First-principles data

Formula  Symmetry  Case  Functional  Remark  Result  experiment
NaAlTe2  R-3m, #166  -  DFT-r2SCAN  -  volume per atom 27.1 A^3/atom  -
GaVO4  I-4, #82  -  mBEEF  -  conduction-band effective mass 2.26 m₀  -
ZnInGaSe4  I-4  -  r²SCAN+D4  -  εs 10.2  -
MgCN2  P63/mmc  +6.75% shear strain between [1-100] and [0001]  DFT-PBEsol  -  strain energy Es 0.729 meV/atom; shear stress τ 0.489 GPa  -
HfPtPdAg  I-4m2  -  r²SCAN+rVV10  -  D(E) averaged from about 0.2 eV below to about 0.2 eV above EF 0.332 states/eV per atom; average Fermi velocity 6.059 10⁵ m/s  -
ZnSiN2  R3m  at 2.5 GPa  DFT-r2SCAN  -  unit cell dimension a 3.042 Å; c-axis lattice parameter 15.49 Å; theoretical density 4.874 g/cm³; average nearest-neighbor distance 1.769 Å; smallest first-neighbour distance of nitrogen 1.640 Å; distance from N to its farthest first-shell neighbor 2.090 Å  -
CoNiCuSn2  P3m1, #156  -1% equibiaxial strain in (11-20)  DFT-r2SCAN  -  volume per atom 15.4 A^3/atom  -
BSb  P4_2/mnm, #136  -  HLE16  doubtful  ⟨ε∞⟩ 10.05; direction-averaged n(0) 3.170  -
Y3RhAl3Sn2  P-62m, #189  -  DFT-HSE06  -  calculated band gap 0.00 eV  -
RbNa2TaSe4  I-42m, #121  -  AM05  -  volume per atom 32.1 A^3/atom  -
AgMg2GaO4  I-42m, #121  -  DFT-PBEsol  without LO-TO splitting  highest Γ-point phonon frequency 631 cm⁻¹  -
YNbSe4  C2/c, #15  -2% equibiaxial strain in (010)  DFT-PBEsol  -  volume per atom 23.4 A^3/atom  -
ZnSe  R3m, #160  under biaxial strain of +2% in the (0001) plane, other dimensions fixed  MS1  -  calculated Eg (direct) 1.508 eV  unstrained ZnSe (F-43m): band gap 2.69 eV (direct)
In3Al4P4As3  R3m, #160  pressure: 1 GPa  DFT-HSE06  -  calculated band gap 1.51 eV  -
η-Mn3N2  -  [001] axis strained uniaxially by -0.8%  DFT (LDA)  -  D(E) averaged from about 0.4 eV below to about 0.4 eV above EF 0.459 states/eV per atom; max. atomic spin moment ms 3.500 Bohr magnetons  unstrained Mn3N2 (I4/mmm): ordered moment 3.4 μB (for Mn, 11 K, neutron powder diffraction)
Ta2NbRu  P4/mmm, #123  -2.25% equibiaxial strain in (100)  HSEsol+SOC  -  lowest zone-center optical phonon frequency (negative if imaginary) 130.9 cm⁻¹  -
CrC4  P4/mnc, #128  -  DFT-HSE06  doubtful  total magnetic moment per atom 0.57 μB per atom  -
FePdCu2  P4mm, #99  [100] axis strained uniaxially by +2%  MACE-MPA-0 (machine-learned potential)  -  lowest zone-center optical phonon frequency (negative if imaginary) 107.4 cm⁻¹  -
NaZrAsO5  C2/c, #15  -  AM05  -  conduction-band effective mass 0.53 m₀  -
Cd3Y6Al2In  Immm, #71  -  DFT-HSE06  -  calculated band gap 0.00 eV  -
Ba3Se2Te  P-3m1, #164  -  DFT (LDA)  -  ΔHf -1.97 eV/atom  -
Co4Al3GaGe4  I4mm, #107  -  DFT-PBEsol  -  total magnetic moment per atom 0.14 μB per atom  -
LiTiRhPb  F-43m, #216  [001] axis strained uniaxially by +1%  PET-OMat-S (machine-learned potential)  -  strain energy Es 0.335 meV/atom; longitudinal stress in uniaxial tension (+) or compression (−) 0.675 GPa  -
MgY2Au  P4/mmm, #123  -  DFT-r2SCAN  -  ΔHf -0.53 eV/atom  -
Sr3Al2O6  I4/mmm  -0.8% biaxial strain in the (001) plane  B3PW91  -  calculated band gap 3.92 eV  unstrained Sr3Al2O6 (Pa-3): band gap 6.3 eV
Ag2PbCl4  C2/m, #12  -  PET-MAD-S 1.6 (machine-learned potential)  -  volume per atom 27.7 A^3/atom  -
CdP4  P2_1/c, #14  -  DFT-PBEsol  -  ΔHf -0.08 eV/atom  -
ZrIrAl  P6_3/mmc, #194  -  DFT-PBEsol  -  D(E) averaged from about 0.2 eV below to about 0.2 eV above EF 0.441 states/eV per atom; unscreened plasma energy averaged over polarisation directions 5.263 eV; ab-plane unscreened plasma frequency 4.771 eV; Drude ħω_p (c-axis component) 6.129 eV; direction-averaged resistivity scaling figure of merit (ρ0λ) 12.01 10⁻¹⁶ Ω m²; resistivity–mean free path product in the basal plane 13.13 10⁻¹⁶ Ω m²  -
Co4Zn  I4/m, #87  pressure: 16 GPa  DFT-PBEsol  without LO-TO splitting  highest Γ-point phonon frequency 310 cm⁻¹  -
FrLiMgTeSe  C2221  -  DFT-PBEsol  -  Debye temperature ΘD from the average sound velocity 160.6 K  -
Ba2ZrNbO6  Fm-3m, #225  -  PET-OMAD-S (machine-learned potential)  -  volume per atom 14.1 A^3/atom  -
Ge3N2O3  Cmcm, #63  cell parameters taken from Ti3N2O3  DFT-r2SCAN  -  calculated band gap 1.65 eV  -